First-principles data

* Mn6AuGaC2 (P4/mmm, No. 123): GGA-PBE (remark: without LO-TO splitting) top zone-centre optical mode 660 cm^-1
* RuBi2FeO6 (R3, No. 146): PET-OMat-S (machine-learned potential) modulus of rigidity (Hill average) 32.92 GPa, Hill-averaged Young's modulus 89.33 GPa, second-order elastic constant C11 187.0 GPa, second-order elastic constant C12 127.2 GPa, second-order elastic constant C13 70.70 GPa, second-order elastic constant C33 104.3 GPa
* LuTaN2F2 (P-4m2): PET-MAD-S 1.6 (machine-learned potential) formation enthalpy -2.49 eV/atom
* In3AlGaN2Sb3 (Cm, No. 8): SevenNet-l3i5 (machine-learned potential) (remark: doubtful: it relaxed to a cell whose proportions differ from the given one's by over 8%) cell volume per atom 24.7 A^3/atom
* Ba3Ni2O5F2 (I4/mmm, No. 139): PBE+U net spin moment 0.17 Bohr magnetons per atom
* ordered Ga0.5Al0.5As (P3m1, No. 156), (0001) in-plane biaxial strain of +1.5%, no out-of-plane cell relaxation: PET-OMAD-S+D3(BJ) (machine-learned potential) elastic strain energy 5.191 meV/atom, ⟨σ∥⟩ (tension positive) 2.459 GPa
* TaNb2VN4 (R3m, No. 160), under an applied pressure of 4.5 GPa: GGA-PBE lattice parameter a 3.069 Å, unit cell dimension c 29.93 Å, density 9.664 g cm⁻³, mean nearest-neighbour (NN) spacing 2.150 Å, smallest first-neighbour distance of vanadium 2.074 Å, longest V–X distance (X = first-shell neighbor) 2.138 Å
* TiNi3 (Pm-3m, No. 221), in the FeNi3 lattice: EAM (force field) (remark: without LO-TO splitting) top zone-centre optical mode 401 cm^-1
* Pb6S5Se (P2/m, No. 10): SevenNet-0 (machine-learned potential) (remark: without LO-TO splitting) top zone-centre optical mode 224 cm^-1
* α-quartz germanium dioxide: GGA-PBE cell volume per atom 14.4 A^3/atom; vs lab value: volume 13.53 Å³/atom (diffraction)
* GeHf2C2Sn (P3m1, No. 156): PET-MAD-S 1.6 (machine-learned potential) lowest zone-centre optic mode frequency (negative when imaginary) 49.18 cm^-1
* strontium aluminum tantalate (P4/mmm, No. 123), uniaxially strained by -0.5% along [100]: GGA-PBEsol elastic strain energy 0.375 meV/atom, uniaxial stress σ (positive in tension) -1.748 GPa